Calculated properties

formula & space group & case & expt. & functional & remark & result \\
\hline
monoclinic SrCaMnAlO$_{5}$ & Cm & - & - & r2SCAN+U+rVV10 & - & net spin moment 0.00 μB/atom \\
rhombohedral iron(II) tantalate (FeTa$_{2}$O$_{6}$) & R3 & - & FeTa2O6 (P42/mnm): volume = 11.58 Å³/atom (diffraction) & PBE & - & volume per atom 12.5 Å³ per atom \\
monoclinic KCr(C$_{2}$O$_{4}$)$_{2}$·2H$_{2}$O & C2/m & - & volume = 11.79 Å³/atom (298 K, diffraction) & r2SCAN+U+rVV10 & - & volume per atom 11.3 Å³ per atom \\
orthorhombic CaPtZn & Pnma & - & - & r2SCAN & - & E$_{f}$ -0.86 eV per atom \\
hexagonal KNi$_{3}$P$_{2}$ & P6$_{3}$/mmc & - & - & r2SCAN & - & net spin moment 0.00 μB/atom \\
monoclinic Be$_{6}$Al$_{2}$O$_{9}$ & Cm & - & - & r2SCAN+U & - & modulus of rigidity 101 GPa; modulus of elasticity 252 GPa \\
orthorhombic Y$_{2}$NiSi$_{2}$ & Cmcm & - & - & r2SCAN & - & mass density 4.91 g/cm^3; atomisation energy per atom 5.28 eV per atom; density of states at the Fermi level 0.49 per eV per atom \\
Ta3Ir2B6 & Amm2 & no spin & - & PBE & - & E$_{f}$ -0.56 eV per atom \\
orthorhombic MnPd$_{3}$Ge$_{2}$ & Pnma & - & - & r2SCAN & the magnetic order is undecided & highest magnetic moment on any atom 3.97 Bohr magnetons; magnetization 0.51 T; absolute spin polarisation at the Fermi level 25 % \\
gamma-indium sulfide & - & - & In2S3 (I41/amd): formation enthalpy = -360 kJ/mol (298 K, thermochemical tables) & the RPA on formation and cohesion (on PBEsol's orbitals) & from fcc In & RPA formation energy -0.67 eV per atom \\
rhombohedral Hg$_{2}$S$_{2}$O$_{6}$ & R$\bar{3}$ & - & - & HSE06 & - & calculated direct gap E$_{g}$^dir 3.39 eV \\
tetragonal ScFe$_{2}$Ge$_{2}$ & I4/mmm & double counting: fixed, kelvin: 600 & - & PBEsol+DMFT at 600 K with a fixed double counting & - & magnetic-ion character at the poorer band edge in DMFT, set to 0 if gapless or if a wide band determines the gap 0.0 % \\
cubic Cs$_{2}$GeI$_{6}$ & Fm$\bar{3}$m & - & - & r2SCAN & - & calculated energy band gap 0.00 eV \\
VRh6GaH2 & Fm-3m & - & - & r2SCAN & - & modulus of rigidity 133 GPa; modulus of elasticity 340 GPa \\
IrBi2 & P-31m & - & - & r2SCAN & - & net spin moment 0.00 μB/atom \\
rhombohedral tin selenide (SnSe) & R3m & - & SnSe (Fm-3m): volume = 27.27 Å³/atom (diffraction) & r2SCAN+rVV10 & - & volume per atom 27.0 Å³ per atom \\